DFT results

r2SCAN gives ZrCoSb [P-62m] a B_0 of 123 GPa. As measured, ZrCoSb (F-43m) has a bulk modulus of 135 GPa.
r²SCAN+rVV10 gives the (100) surface of Mg3VS4 [I4/mmm] a VBM depth below vacuum of 4.23 eV.
phonons at Γ and the response to a field (r²SCAN+rVV10) predicts that CsYHf2Te6 [Cmc21] (temperature: 900, bands: hse06, carriers: holes, doping: 19) has a low-frequency dielectric constant used as input to AMSET of 18.5 and an effective polar-optical-phonon (POP) energy of 16 meV.
r2SCAN predicts that the (210) surface of MgCl2 [Fd-3m] has a specific surface energy of 0.38 J/m^2.
Boltzmann equation in PET-MAD, on a structure that the potential relaxed and DFT didn't predicts that Y3Mg4In7Sn4N18 [P3] (temperature: 300, grain: 50) has an average phonon thermal conductivity at 300 K from Boltzmann transport with an ML potential of 16.95 W m⁻¹ K⁻¹, a κ_L along the highest-κ_L direction (BTE, MLIP, 300 K) of 17.09 W m⁻¹ K⁻¹, a phonon thermal conductivity κ_ph in the direction where it is lowest, from the Boltzmann equation with an ML potential at 300 K of 16.88 W m⁻¹ K⁻¹, a κ_L anisotropy (max/min) at 300 K from the phonon BTE with an ML potential of 1.01, a mean lattice contribution to the thermal conductivity at 300 K with all elements monoisotopic (Boltzmann equation, machine-learnt potential) of 17.27 W m⁻¹ K⁻¹ and a mean ratio of phonon linewidth to phonon frequency at 300 K from the Boltzmann equation with MLIP force constants of 0.60 %.
r2SCAN predicts that dizirconium trioxide (Zr2O3) [P-4m2] has a root-mean-square Fermi speed ⟨v_F²⟩^(1/2) of 3.69 10⁵ m/s, a plasma frequency ω_p along a of 2.26 eV, an intraband plasma frequency for b-axis polarisation of 2.26 eV and an ω_p (E ∥ c) of 1.56 eV.
HSE06 gives SrCuF4 [I4/mcm] (remark: without scattering by spins) a κ_ph(300 K) along a from HSE06 Boltzmann transport calculations of 3.49 W m⁻¹ K⁻¹, a HSE06 phonon thermal conductivity in the b direction at 300 K from Boltzmann transport theory of 3.49 W m⁻¹ K⁻¹, a lattice part of the thermal conductivity parallel to c at 300 K (Boltzmann transport theory, HSE06 hybrid DFT) of 3.64 W m⁻¹ K⁻¹, a directionally averaged lattice thermal conductivity κ_L of the isotopically pure crystal at 300 K from the HSE06 phonon BTE of 3.54 W m⁻¹ K⁻¹ and a largest principal value of the lattice thermal conductivity tensor at 300 K (HSE06, phonon BTE) of 3.64 W m⁻¹ K⁻¹.
HSE06 predicts that rhombohedral neodymium oxide fluoride [R-3m] (remark: 4f levels left out) has a theoretical direct gap E_g^dir of 6.04 eV.
r2SCAN gives indium tribromide (InBr3) [R-3m] (temperature: 300) a phonon thermal conductivity κ_ph in the direction where it is highest, from the Boltzmann equation with r2SCAN at 300 K of 0.86 W m⁻¹ K⁻¹, a mean κ_lat at 300 K with no phonon–isotope scattering (r2SCAN phonon BTE) of 0.72 W m⁻¹ K⁻¹, a τ_4ph⁻¹/τ_tot⁻¹ for heat-carrying modes (r2SCAN-BTE, T = 300 K) of 15.4 %, a thermal-conductivity-weighted median phonon mean free path at 300 K from r2SCAN BTE calculations of 49.1 nm, a lattice thermal conductivity along the a axis at 300 K from the Boltzmann transport equation with r2SCAN of 0.86 W m⁻¹ K⁻¹ and a lattice thermal cond. κ_latt ∥ b (T = 300 K, r2SCAN, Boltzmann eq.) of 0.86 W m⁻¹ K⁻¹.
r2SCAN gives a (211) slab of YNbB4 [Pbam] an E_vac − E_F of 3.84 eV.
r2SCAN predicts that dirhodium trioxide (Rh2O3) [Ia-3] has a formation energy per atom of -0.77 eV per atom. In experiments on Rh2O3 (phase not stated), the formation enthalpy is -383 kJ/mol (298 K).
r2SCAN gives MgHfS3 [R3c] (temperature: 300) a phonon thermal conductivity along the c axis at 300 K from r2SCAN Boltzmann transport calculations of 4.35 W m⁻¹ K⁻¹.
Boltzmann equation in PET-MAD, on a structure that the potential relaxed and DFT didn't predicts that zirconium(IV) oxide (ZrO2) [P42/nmc] (temperature: 300, grain: 20) has an average phonon thermal conductivity at 300 K from Boltzmann transport with an ML potential of 4.56 W m⁻¹ K⁻¹, a κ_L along the highest-κ_L direction (BTE, MLIP, 300 K) of 4.94 W m⁻¹ K⁻¹, a phonon thermal conductivity κ_ph in the direction where it is lowest, from the Boltzmann equation with an ML potential at 300 K of 3.80 W m⁻¹ K⁻¹, a κ_L anisotropy (max/min) at 300 K from the phonon BTE with an ML potential of 1.30, a mean lattice contribution to the thermal conductivity at 300 K with all elements monoisotopic (Boltzmann equation, machine-learnt potential) of 4.57 W m⁻¹ K⁻¹ and a mean ratio of phonon linewidth to phonon frequency at 300 K from the Boltzmann equation with MLIP force constants of 6.52 %. In the lab, ZrO2 (P42/nmc) shows a thermal conductivity of 2.3 W/(m K) (TZP ceramic).
PBEsol, from the optical spectrum predicts that Na6Zn5Mo11N22 [P3m1] (wavelength: 633, thickness: 10) has an intraband plasma frequency of 2.85 eV.
r2SCAN gives a (100) slab of OsPtP4 [P21/c] (remark: perhaps lowered by a distortion) a specific surface energy of 1.05 J/m^2.
r2SCAN gives TiSn7O16 [Immm] a formation energy per atom of -2.04 eV per atom.
r2SCAN gives MgGa3ZrN5 [R3m] a theoretical band-gap energy of 1.98 eV.
r2SCAN predicts that Li4ZnGa2 [R3m] has a volumetric mass density of 3.78 g/cm³, an E_compound − E_competing phases of 17 meV atom⁻¹, a cohesive energy per atom of 2.23 eV per atom and a total density of states (TDOS) at E_F of 0.20 per eV per atom.
HSE06 predicts that NdLuF6 [P321] (remark: 4f levels left out) has a theoretical direct gap E_g^dir of 10.01 eV and a theoretical band gap with SOC of 9.66 eV.
r2SCAN gives NaAl3O6H2 [R-3m] an electronic contribution to the dielectric constant of 2.84, a lowest Γ-point optical vibrational wavenumber of 61 cm-1, a frequency of the highest optical mode at the Γ point (LO–TO splitting included) of 1967 cm-1 and a mean infrared-active phonon frequency of 283 cm-1.
r²SCAN+rVV10 gives TlNbO2F2 [Pc] a shear modulus G of 22.8 GPa and an elastic modulus of 60.5 GPa.
HSEsol gives gallium orthovanadate (GaVO4) [P2/c] a formation energy per atom of -2.25 eV per atom.
r2SCAN gives Bi2Se2S [P-3m1] a volume per atom of 29.6 Å³/atom.
r2SCAN gives SnSF [P213] a formation energy per atom of -1.21 eV per atom.
r²SCAN, with independent particles predicts that rock-salt scandium monophosphide has a film extinction coefficient at 365 nm of 2.04 and a film n at 365 nm of 2.88.
HSE06 gives SrAl2GeO6 [C2/m] a theoretical direct gap E_g^dir of 6.25 eV.
r²SCAN+rVV10 gives Lu2ZrS5 [C2/c] a shear modulus G of 32 GPa and an elastic modulus of 82 GPa.
r2SCAN gives LaCrS3 [Pnma] an electron DOS mass of 1.46 m_0, a density of states effective mass of holes m_dh of 1.82 m_0, a smallest splitting between the lowest and next conduction bands near the conduction band minimum of 0.41 eV, an electron effective mass in the lightest direction of 0.62 m_0, a maximum directional electron effective mass of 32.5 m_0 and a splitting between the spin-up and spin-down conduction band minima of 0.00 eV.
r²SCAN, harmonic gives ZnAlON [R3m] a r2SCAN-calculated lowest optical vibrational frequency at Γ (minus sign for imaginary modes) of 150 cm-1, a r2SCAN frequency of the highest-lying Γ phonon before the LO-TO correction of 680 cm-1, a r2SCAN frequency of the softest cell-doubling mode (imaginary shown as negative) of 86 cm-1, a r2SCAN imaginary soft-mode frequency (most negative value, 0 if none) of 0 cm-1, a maximum phonon energy ħω_max (r²SCAN) of 828 cm-1 and a r2SCAN phonon frequency averaged over all modes of 429 cm-1.
r²SCAN with independent particles and G0W0's gap gives lithium auride (LiAu) [F-43m] a V_d of 8.3, a difference in optical absorption threshold between polarizations of 0.00 eV, an ion-clamped dielectric constant within the independent-particle approximation (IPA) of 5.87, a maximum theoretical power conversion efficiency (PCE) of a solar absorber layer 500 nm thick of 1.2 % and an absorption coefficient at 589 nm of 0.00 per μm.
ensemble Monte Carlo (on r²SCAN's valleys corrected by HSE06) predicts that LiIn2Al3S8 [Imm2] (bands: hse06, direction: fastest, kelvin: 300, field: 100, length: 50) has a peak electron drift velocity of 1.36 10⁷ cm/s, an applied field needed to bring electrons to 90% of their highest drift velocity of 120 kV/cm, a relative decrease in electron velocity between the peak-velocity field and twice that field of 15 %, an electron drift velocity at 100 kV/cm of 1.14 10⁷ cm/s, a mean electron energy ⟨E⟩ (F = 100 kV/cm) of 0.080 eV and a transient electron drift velocity averaged over the initial 50 nm at 100 kV/cm of 1.09 10⁷ cm/s.
PBEsol predicts that a (001) slab of Ni3CdZn2Al12 [P4/mmm] (treated as non-magnetic) has a specific surface energy of 1.05 J/m^2.